Computed values

At the r²SCAN level, the (11-20) facet of MgZnSSe in R3m, rhombohedral (8.0 Å thick film) shows a mean distance to the nearest neighbour of 2.345 Å, a distance between the film's outermost nuclei of 6.375 Å and a shortest distance between two atoms of 2.245 Å. According to r²SCAN, HfZr19Ga12O4 in Amm2, orthorhombic has a lattice constant a of 11.41 Å, a lattice constant b of 13.92 Å and a lattice constant c of 8.036 Å. According to DD-r2SCANH, CsKGeF6 in C2, monoclinic has a theoretical band gap of 12.42 eV. According to mBEEF, RhO2 in Pa-3 has a density of states within about 0.4 eV of the Fermi level of 0.660 states/eV per atom. According to DFT-LDA, MgScPd6 in P4/mmm has a density of states within about 0.4 eV of the Fermi level of 0.838 states/eV per atom. At the GGA-PBEsol level, a neutral Si vacancy (next to 3 Ge, 2 Si and 5 W) in W3MoGe2Si6 in C2/m (36-atom cell, from the pure elements) shows a defect formation energy of 2.40 eV. According to vdW-DF3-opt1, a slab model of the (110) surface of Hf3RhCu2 (around 9 Å thick, {110} surface in the parent cubic setting, substitutional Ag on the outermost Cu sites) has a work function of 4.41 eV. According to HSE, an As-for-Bi substitution in K2InBiBr6 in R3, rhombohedral (substituted fraction x = 1/4) has a theoretical widest gap near the Fermi level of 2.334 eV and a theoretical gap between filled and empty levels of 2.334 eV. At the HSE level, neutral antisite Cu on the Mg sublattice in Mg3Y3AgCuZn in P-6, hexagonal (27 atoms per supercell, pure elements as reference) (remark: doubtful: it includes the strain energy of another functional's geometry) shows a defect formation energy of 0.35 eV. According to N12, Ru4RhAl5 in P4/m (remark: doubtful: it includes the strain energy of another functional's geometry) has an energy of formation of -0.76 eV/atom. According to evGW@r2SCAN, a neutral Xe interstitial defect in ordered InTe0.5Se0.5 in P-3m1, trigonal (32 atoms per supercell) has a theoretical widest gap near the Fermi level of 0.713 eV and a theoretical gap between filled and empty levels of 0.713 eV. According to DFT-LDA, an Au-for-Cu substitution in L12 PdCu3 in Pm-3m, cubic (16.7% Au doping) has a density of states within about 0.4 eV of the Fermi level of 0.322 states/eV per atom. According to GGA-PBEsol, the (001) facet of Sc2FeC2 in C2/m, monoclinic (10.8 Å thick film) has a surface energy of 2.29 J/m2. According to GGA-PBEsol, Au substituting for Ni in Fe4NiAl5 in P4/mmm (1 in 4) has a substitution energy of 0.78 eV. At the BEEF-vdW level, Sr2Cu4Ga3Sn in P-4m2, tetragonal (remark: doubtful: it includes the strain energy of another functional's geometry) shows an energy of formation of -0.29 eV/atom. According to HSEsol, the (101) facet of Ag2TeI4 in I4/m, tetragonal (11.0 Å thick film) has an electron affinity of 3.77 eV. According to r²SCAN, the (110) surface of Cu8Ge in I4/mmm (10.7 Å film) has a work function of 4.56 eV. According to HSE, the (11-20) surface of RbHgTlCl6 in P312 (13.6 Å film) has an ionization energy of 8.34 eV. At the HISS level, the (111) surface of RhIn2 in Fm-3m (7.2 Å film) (remark: doubtful: it includes the strain energy of another functional's geometry) shows a surface energy of 1.00 J/m2. According to HSE, a neutral vacancy on the La sublattice (site 2 of 2) in LaZnAl in Imm2, orthorhombic (24 atoms per supercell, pure elements as reference) (remark: doubtful: it includes the strain energy of another functional's geometry) has a defect formation energy of 3.03 eV. At the r²SCAN level, a neutral vacancy on the C sublattice (next to 2 Nb and 4 V) in V2TaNb2C5 in C2/m, monoclinic (30 atoms per supercell) shows a density of states within about 0.4 eV of the Fermi level of 0.456 states/eV per atom. According to r²SCAN, Hf6PtAl2 in P-62m has a lattice constant a of 7.912 Å and a lattice constant c of 3.345 Å. As measured, Hf6PtAl2 (P-62m) has a = 7.905, c = 3.344 Å (polycrystal, X-ray powder diffraction). According to GW (G₀W₀@r2SCAN), a neutral vacancy on the Te sublattice (site 2 of 5) in ordered ZnSe0.125Te0.875 in Cm, monoclinic (32 atoms per supercell) has a theoretical widest gap near the Fermi level of 1.964 eV and a theoretical gap between filled and empty levels of 1.964 eV. At the r2SCAN+rVV10 level, a neutral vacancy on the Ge sublattice (site 1 of 3) in Y2CuNi3Ge4 in P-4m2, tetragonal (30 atoms per supercell) shows a density of states within about 0.4 eV of the Fermi level of 0.484 states/eV per atom.